Simulation summary

formula  symmetry  system  functional  remark  CBM depth below vacuum [eV]  expt.
NaCl-type CdS  -  (001) facet, 10.8-Å-thick slab  DFT (PBEsol)  -  4.90  CdS (P63mc): electron affinity = 4.8 eV (single crystal, photoemission)
HgTe  #216  (110) facet, 7.0-Å-thick slab  DFT (PBEsol)  -  4.13  HgTe (F-43m): electron affinity = 5.5 eV
wurtzite AlN  -  (11-20) facet, 9.4-Å-thick slab  r2SCAN+D4  -  2.40  AlN (P63mc): electron affinity = 1.9 eV
w-InN  -  (10-10) facet, 12.4-Å-thick slab  RPBE  -  4.73  InN (P63mc): electron affinity = 5.8 eV (approximate value)
SnSSe  Pm  sheet, 1 layer  PBE+D3(BJ)  -  5.27  -
C  -  substitutional phosphorus impurity (P(C)) in a sheet, 1 of 32 replaced  HSE06 hybrid DFT  -  3.86  -
CrSBr  #59  2D sheet, 2 ML  rev-vdW-DF2  -  5.54  -
Cs2BrCl  #166  (11-20) facet, 7.5-Å-thick slab  HSE06@PBE  -  1.26  -
Sb2O2BrI  #99  2D sheet, 1-layer-thick film  DFT-LDA  doubtful  5.23  -
ZrSSe  C2/m  sheet, 1 layer  DFT-LDA  -  5.57  -
Ca2SbCl  #156  (11-20) facet, 9.2-Å-thick slab  DFT (PBEsol)  -  2.80  -
Ga3PAs2  #44  (010) facet, 18.0-Å-thick slab  DFT (PBE)  -  4.00  -
1T-SnSe2  P-3m1  sheet, 5 layers  HSE06@PBE  -  5.14  SnSe2 (P-3m1): electron affinity = 5.18 eV (n-type)
SnGe2SeTe2  #8  (010) facet, 8.3-Å-thick slab  DFT-LDA  -  4.13  -
2H-SiC  P63mc  (11-20) surface, 4.6 Å film, hydrogen-capped  PBE0@PBE  -  1.11  -
Ga2SeS  #156  2D sheet, 1-layer-thick film  DFT-LDA  doubtful  4.14  -
MnP2SnSe4S2  -  2D sheet  DFT (PBE)  -  4.12  -
InGaS3  #8  (010) facet, 7.7-Å-thick slab  PBE+D3  -  4.43  -
Ge2NI  Pmn21  sheet, 2 layers  DFT-LDA  -  4.53  -
cubic BN  -  (110) facet, 7.7-Å-thick slab  DFT (PBEsol)  -  4.26  BN (cubic, F-43m): electron affinity = -0.3 eV
BaAg2TiSe4  I222  (010) surface, 11.2 Å film  DFT (PBEsol)  -  4.79  -
Zn2SeTe  P3m1  (11-20) surface, 8.4 Å film  PBE+D3  -  3.70  -
BiSbSTe2  -  neutral S vacancy (next to 2 Bi and 4 Sb) in a sheet, 20-atom cell  DFT (PBEsol)  -  4.10  -
4H-ZnS  -  (10-10) facet, 6.7-Å-thick slab  PBEsol+D3  -  3.96  ZnS (phase not stated): electron affinity = 3.9 eV (300 K)